crystal; symmetry; system; experiment; functional; remark; result
PbPdO2; Imma; +0.75% uniaxial strain along [001]; -; GGA-PBE; -; "E(ε) − E(0) 0.075 meV atom⁻¹; uniaxial stress (tension positive) 0.289 GPa"
cubic BaZrO3; Pm-3m; -; band gap = 5.0 eV (perovskite, powder, optical spectroscopy); HSE06@PBE; -; theoretical Eg 5.06 eV
NaSb₂NbO₆; P4mm, #99; at 2 GPa; -; PBE+D3(BJ); doubtful; shortest Sb–neighbor distance in the first coordination shell 2.001 Å
alpha-Si₃N₄; -; +2% biaxial strain in the (0001) plane; unstrained Si3N4 (P31c): volume = 10.49 Å³/atom (diffraction); GGA-PBE; -; cell volume per atom 11.0 Å³ per atom
MgZnO2; R3m; -; -; r²SCAN; doubtful: it includes the strain energy of another functional's geometry; ΔEf -2.28 eV atom⁻¹
Y3BiO4Se2; Amm2; -1% biaxial strain in the (010) plane; -; PBE0@PBE; -; theoretical Eg 3.37 eV
WMoO₆; P2₁/m, #11; -; -; GGA-PBE; doubtful: it includes the strain energy of another functional's geometry; ΔEf -2.01 eV atom⁻¹
wurtzite GaP; P6₃mc, #186; -; "GaP (F-43m): Poisson's ratio = 0.31 (single crystal), longitudinal speed of sound = 6.32 km/s (298 K), transverse speed of sound = 3.75 km/s; GaP (sphalerite, F-43m): Vickers hardness = 9.22 GPa (50 g load, square pyramid), Debye temperature = 446 K"; CHGNet 0.3.0 (machine-learned potential); -; "second-order elastic constant C44 9.49 GPa; polycrystalline Poisson's ratio ν (Hill average) 0.414; hardness (Vickers, empirical estimate) 2.435 GPa; polycrystalline longitudinal sound velocity 5.221 km s⁻¹; vt (polycrystal) 2.004 km s⁻¹; Debye temperature derived from elastic moduli 245.9 K"
GeHf₂O₆; C2, #5; +2.4% biaxial strain in the (100) plane; -; GGA-PBE; -; "E(ε) − E(0) 2.254 meV atom⁻¹; mean in-plane stress (negative in compression) 1.127 GPa"
ScNbO₂; R3̄m, #166; -; -; revPBE; -; "electronic DOS in a window of about ±0.2 eV centered on the Fermi energy 0.354 states/eV per atom; average electron speed at the Fermi level 5.703 10⁵ m/s"
YNbO₄; P1̄, #2; -; -; GGA-PBE; -; average electron effective mass 1.67 mₑ
W₄MoN₅; P6̄m2, #187; -; -; GGA-PBEsol; -; electronic DOS in a window of about ±0.2 eV centered on the Fermi energy 0.554 states/eV per atom
W₃TaGeSi₇; Cm, #8; -; -; r²SCAN; -; avg. NN distance at the Ta site (10 neighbors) 2.676 Å
InSbSTe₂; -; free-standing 2D crystal; -; SevenNet-l3i5+D3(BJ) (machine-learned potential); without LO-TO splitting; ω_max(Γ) 250 cm⁻¹
HgSnSeTe; P6̄m2, #187; -; -; SCAN; -; theoretical Eg 0.00 eV
cubic double perovskite ScPb₂TaO₆; -; -; -; GGA-PBE; -; average electron effective mass 0.28 mₑ
Mo₂Ru₃; P3̄m1, #164; -; -; vdW-DF-C09; doubtful: it includes the strain energy of another functional's geometry; ΔEf 0.15 eV atom⁻¹
HfNb₃N₄; Pmm2, #25; +1.5% biaxial strain in the (010) plane, other dimensions held; -; PET-MAD-S 1.6 (machine-learned potential); -; "E(ε) − E(0) 9.223 meV atom⁻¹; mean in-plane stress (negative in compression) 8.973 GPa"
Sn₂CGe; P3m1, #156; -; -; PET-OMat-S (machine-learned potential); -; incompressibility 63 GPa
cubic CdS; F4̄3m, #216; -; volume = 24.81 Å³/atom (diffraction); PET-MAD-S 1.6 (machine-learned potential); -; cell volume per atom 25.4 Å³ per atom
GeHgSTe; P4/mmm, #123; -; -; PET-MAD-S 1.6 (machine-learned potential); -; "shear modulus (VRH average) 30.30 GPa; VRH Young's modulus 77.93 GPa; second-order elastic constant C11 113.9 GPa; second-order elastic constant C12 59.68 GPa; second-order elastic constant C13 28.88 GPa; second-order elastic constant C33 94.12 GPa"
GaBNP; P-6m2; +1.2% biaxial strain in the (0001) plane; -; HSE06@PBE; -; theoretical Eg^dir 0.866 eV
FePtNi₂; C2/m, #12; -; -; EAM (force field); -; incompressibility 188 GPa
ZnSnN₂; R3m, #160; +0.75% biaxial strain in the (11-20) plane; -; GGA-PBE; -; cell volume per atom 14.2 Å³ per atom
Pd₂Co₃; R3̄m, #166; -; -; PET-OMat-S (machine-learned potential); -; incompressibility 173 GPa
Bi₂S₂Se; P3̄m1, #164; -; -; PET-OMat-S+D3(BJ) (machine-learned potential); -; ΔEf -0.04 eV atom⁻¹
Al₂PAs; R3m, #160; -3.6% biaxial strain in the (11-20) plane, other dimensions held; -; PBE+D4; -; "E(ε) − E(0) 36.16 meV atom⁻¹; mean in-plane stress (negative in compression) -7.998 GPa"
VSn2Se6; P-3m1; -; -; GGA-PBE; -; "electronic DOS in a window of about ±0.2 eV centered on the Fermi energy 0.357 states/eV per atom; spin polarisation in the vicinity of the Fermi level 68.72 %; largest single-site spin moment (m_max) 1.815 μ_B"
KScCo2O6; P4/mmm; -; -; MACE-MPA-0 (machine-learned potential); -; cell volume per atom 10.7 Å³ per atom
ScGeInTe₄; -; free-standing 2D crystal; -; GGA-PBEsol; -; "avg. NN distance rNN 2.829 Å; z_max − z_min of the atomic positions 11.01 Å; a-axis lattice constant 4.038 Å; avg. NN distance at the In site (6 neighbors) 2.999 Å"
MgZnF₄; Cmmm, #65; +1.6% uniaxial strain along [010], other dimensions held; -; PET-MAD-S 1.6 (machine-learned potential); without LO-TO splitting; ω_max(Γ) 510 cm⁻¹
WSSe; P6̄m2, #187; -0.8% biaxial strain in the (0001) plane; WSSe (alloy, P63/mmc): optical gap = 1.77 eV (1 layer, micro-photoluminescence peak); HSE06@PBE; -; theoretical Eg^dir 2.155 eV